Crystal & Symmetry & System & Functional & Remark & Result & measured \\
\hline
C & Fd-3m & - & DFT (PBE) & - & longitudinal sound speed in the polycrystalline material 17.95 km/s; transverse wave speed c$_T$ in a polycrystalline solid 12.18 km/s; θ$_D$ from the mean sound velocity 2217 K & longitudinal speed of sound = 18.3 km/s (diamond), transverse speed of sound = 12.35 km/s (295 K, Voigt-Reuss-Hill average of measured elastic constants), Debye temperature = 1860 K (diamond, approximate value) \\
CdMn3Te4 & P-3m1 & - & PET-OMat-S (machine-learned potential) & not the ground state & lowest optical phonon frequency at Γ (imaginary shown as negative) 40.49 cm⁻¹ & - \\
VMoN2 & P-3m1 & (10-10) surface, 7.3 Å film & r2SCAN meta-GGA & - & D(E) averaged from about 0.2 eV below to about 0.2 eV above E$_F$ 0.636 states/eV per atom & - \\
TiNbRu2 & Fm-3m & (110) surface, 8.7 Å film & DFT-LDA & doubtful & D(E) averaged from about 0.2 eV below to about 0.2 eV above E$_F$ 0.715 states/eV per atom & - \\
KHg$_2$ & - & (110)-oriented slab, about 11 Å thick, with Cd for the outermost Hg & DFT (PBEsol) & - & mean nearest-neighbour distance 3.139 Å; thickness between the outermost atoms 9.849 Å; substituent–host NN distance in the slab 2.924 Å & - \\
B3 AlSb & - & P on the Sb site, 1 in 16 & r2SCAN meta-GGA & - & a 6.136 Å; average of the 4 shortest interatomic distances from the doping site 2.435 Å; change in cell volume per atom -2.261 % & - \\
Si$_2$CGe & P$\bar{4}$m2 & neutral Ge on the Si site, under -1% of biaxial strain in the (001) plane (on the ordered crystal's own axes), 32-atom cell & DFT (PBE) & - & D(E) averaged from about 0.4 eV below to about 0.4 eV above E$_F$ 0.192 states/eV per atom & - \\
Na$_2$GaAlO$_4$ & Pc & neutral Ga-site vacancy, 32-atom cell & DFT (PBEsol) & - & average outward displacement of the defect's nearest neighbors 0.190 Å; maximum host-atom displacement 0.334 Å & - \\
SrMgF4 & Cmc21 & (010) surface, 7.4 Å film & DFT-LDA & - & electron affinity 1.9 eV & - \\
(010) Sn$_2$Ge$_4$Se$_3$Te$_3$ surface & Cm & 18.8 Å film & HSE06@PBE & - & ionisation energy 4.6 eV & - \\
Ga$_2$SeS & P$\bar{3}$m1 & two-dimensional structure, 4 layers & HSE06@PBE & - & theoretical minimum direct energy gap 2.270 eV & - \\
Co2GeSi & P21 & - & r2SCAN meta-GGA & - & theoretical energy band gap 0.0 eV & - \\
fcc Cu & - & - & DFT (PBEsol) & - & D(E) averaged from about 0.4 eV below to about 0.4 eV above E$_F$ 0.316 states/eV per atom; direction-averaged Drude plasma frequency 9.104 eV; directionally averaged resistivity–mean free path product 6.543 10⁻¹⁶ Ω m² & plasma energy = 8.8 eV (Drude fit to optical data) \\
shandite Co$_3$InSnS$_2$ & - & Sb on the Sn site, 1 in 4 & DFT (PBE) & - & a 5.307 Å; unit cell dimension c 13.60 Å; average of the 6 shortest interatomic distances from the doping site 2.637 Å; change in cell volume per atom -0.187 % & - \\
GaBNP & Pmn2$_1$ & - & r2SCAN meta-GGA & - & θ$_D$ from the mean sound velocity 788.5 K & - \\
Sc2InAlN4 & R-3m & (11-20) surface, 4.7 Å film & PET-OMat-S (machine-learned potential) & - & surface energy γ 2.2 J/m^2 & - \\